Computed values

| Formula | Space group | System | Method | Remark | Result | observed |
|---|---|---|---|---|---|---|
| Rb2SCl4Br2 | I4/mmm | - | hybrid DFT (HSE06) | - | computed minimum direct band gap 2.911 eV; reciprocal of the direction-averaged inverse hole effective mass 1.460 mₑ | - |
| BaScAlO4 | Imma | - | hybrid DFT (HSE06) | - | computed minimum direct band gap 4.677 eV | - |
| BaPbTi2O6 | Cm | - | HSEsol | - | computed minimum direct band gap 3.734 eV | - |
| C10H10Br2O2 | Cc | at 2 GPa | DFT (LDA) | - | computed minimum direct band gap 1.330 eV | - |
| MgAl2O4 spinel | Fd-3m | +0.75% uniaxial strain along [111] | DFT (r2SCAN) | - | computed minimum direct band gap 6.165 eV | - |
| cinnabar-type mercury monoxide | - | ε_biax = +0.75% in the (10-10) plane | r2SCAN+D3(BJ) | - | computed minimum direct band gap 1.569 eV | - |
| AgBi2S3Cl | P21/m | +1% biaxial strain in the (001) plane | PBE0@PBE | - | computed minimum direct band gap 2.548 eV | - |
| LiZn2GaS4 | I-42m | -0.8% biaxial strain in the (100) plane | B1WC | - | computed minimum direct band gap 3.561 eV | - |
| La2AgAs2O | C2/m, No. 12 | - | B3PW91 | - | computed minimum direct band gap 0.854 eV | - |
| Sb2S3 | Fddd | - | TASK | - | computed minimum direct band gap 0.655 eV | Sb2S3 (Pnma): smallest direct gap = 1.72 eV (single crystal, optical absorption) |
| CsRbK2Sr4Bi4 | I4mm, No. 107 | - | DD-PBE0 | - | computed minimum direct band gap 1.307 eV; median energy of optical transitions 3.493 eV | - |
| Mg3SiS2F6 | P-3m1 | - | MS0 | - | computed minimum direct band gap 4.604 eV | - |
| C6H18Cl4P2Si | P21/c, No. 14 | 2 GPa | RS-DDH | - | computed minimum direct band gap 7.030 eV | - |
| zinc gallium aluminum oxide (Zn2Ga3AlO8) | R-3m, No. 166 | - | DFT (PBEsol) | - | computed minimum direct band gap 2.917 eV | - |
| Cd6Zn2Se5Te3 | P3m1 | +2.25% shear strain between [0001] and [1-100] | hybrid DFT (HSE06) | - | computed minimum direct band gap 0.918 eV; strain energy Es 0.199 meV atom⁻¹; shearing stress (τ) 0.324 GPa | - |
| tin platinum sulfide (SnPt3S8) | C2/m, No. 12 | ε_biax = -2.4% in the (100) plane | hybrid DFT (HSE06) | - | computed minimum direct band gap 2.062 eV | - |
| bismuthinite (bismuth sulphide) | Pnma, No. 62 | ε = -3% along [001], all other strain components zero | rev-vdW-DF2 | - | computed minimum direct band gap 1.205 eV | Bi2S3 (Pnma): smallest direct gap = 1.7 eV (electrodeposited film) |
| strontium indium cadmium chloride (SrIn2CdCl6) | R3, No. 146 | - | HSE12 | - | computed minimum direct band gap 4.634 eV | - |
| ZnS | P3m1 | - | HISS | - | computed minimum direct band gap 3.928 eV | ZnS (zincblende, F-43m): band gap = 3.54 eV (300 K, direct) |
| Sr3Ga3Si2SbO14 | P321, No. 150 | constrained to the Ba3Ga3Si2SbO14 lattice | DFT (PBEsol) | - | computed minimum direct band gap 3.289 eV | - |
| Mg2LaZnAs3 | P63/mmc | - | HSEsol | - | computed minimum direct band gap 1.557 eV | - |
| C12H12N2Po2 | P-1, No. 2 | - | HSE06+D3 | - | computed minimum direct band gap 1.653 eV | - |
| MgSb2O6 | P-421m | - | hybrid DFT (HSE06) | - | computed minimum direct band gap 1.772 eV | MgSb2O6 (P42/mnm): band gap = 4.05 eV (powder, UV-vis diffuse reflectance) |
| RbCdCO3H | P-6m2 | - | vdW-DF-cx | - | computed minimum direct band gap 1.098 eV | - |
| palladium lead fluoride (PdPbF6) | R-3m, No. 166 | - | hybrid DFT (HSE06) | - | computed minimum direct band gap 4.030 eV | - |
| NaC9H7O7 | P-1, No. 2 | -1.5% strain applied along the [001] axis | r2SCAN+D3(BJ) | - | computed minimum direct band gap 3.588 eV | - |
| CH8N4O4S | P-1, No. 2 | - | HSE06+D3(BJ) | - | computed minimum direct band gap 7.092 eV | - |
| Li2SnF6 | P321 | -1% biaxial strain in the (10-10) plane | GW (G0W0 from PBEsol) | doubtful: the cell may not be fully relaxed | computed minimum direct band gap 9.652 eV | - |
| Mg3S2Se | P63mc, No. 186 | 2 GPa | hybrid DFT (HSE06) | - | computed minimum direct band gap 4.095 eV; median energy of optical transitions 7.890 eV | - |
| Hg2Cd4S3Se3 | P3m1, No. 156 | ε_biax = +0.8% in the (0001) plane | GW (G0W0 from r2SCAN) | - | computed minimum direct band gap 0.784 eV | - |
| barium strontium thallium oxide (BaSrTl4O4) | P2/m, No. 10 | - | hybrid DFT (HSE06) | - | computed minimum direct band gap 2.404 eV; reciprocal of the direction-averaged inverse hole effective mass 0.556 mₑ | - |
| W3S2Se4 | P3m1 | +1.5% uniaxial strain along [11-20], other dimensions held | HSE06+D3 | - | computed minimum direct band gap 1.138 eV; reciprocal of the direction-averaged inverse hole effective mass 0.793 mₑ; strain energy Es 2.495 meV atom⁻¹; axial stress under uniaxial loading (tensile positive) 3.178 GPa | - |